First-principles data

ordered Nb0.5Ta0.5Al3 [No. 65] was studied in GGA-PBEsol, where its density of states within about 0.2 eV of the Fermi level equals 0.150 states/eV per atom, its shear modulus (Hill average) equals 110.4 GPa, its Young's modulus (Hill average) equals 261.1 GPa, its Poisson's ratio (Hill average) equals 0.182, its longitudinal speed of sound in a polycrystal equals 7.004 km/s and its transverse speed of sound in a polycrystal equals 4.367 km/s.
FeTeSe [No. 31] was studied in rSCAN (remark: doubtful: it includes the strain energy of another functional's geometry), where its energy of formation equals -0.16 eV/atom.
MnPS3 (manganese thiophosphate) [No. 12] (+2.4% biaxial strain in (001), no Poisson relaxation) was studied in GGA-PBE, where its largest spin moment on one atom equals 4.128 μB. In the lab, unstrained MnPS3 (monoclinic layered, antiferromagnetic, C2/m) shows an ordered moment of 4.43 μB (for Mn, neutron powder diffraction).
Within DFT-LDA, Y2Mn2O7 [Fd-3m] (remark: doubtful: it includes the strain energy of another functional's geometry) is found to have an energy of formation of -3.00 eV/atom.
TaSiC2 [Pm] (-0.75% uniaxial strain along [001]) was studied in r²SCAN, where its density of states within about 0.4 eV of the Fermi level equals 0.315 states/eV per atom, its energy relative to the unstrained cell equals 0.480 meV/atom and its uniaxial stress, positive in tension equals -1.761 GPa.
ordered Hg0.5Zn0.5S [No. 156] (at p = 8 GPa) was studied in HSE, where its calculated band gap equals 0.80 eV.
half-Heusler MgPtSb [F-43m] was studied in GGA-PBEsol, where its volume equals 20.6 Å³/atom.
hexagonal close-packed elemental magnesium was studied in GGA-PBEsol, where its density of states within about 0.2 eV of the Fermi level equals 0.407 states/eV per atom.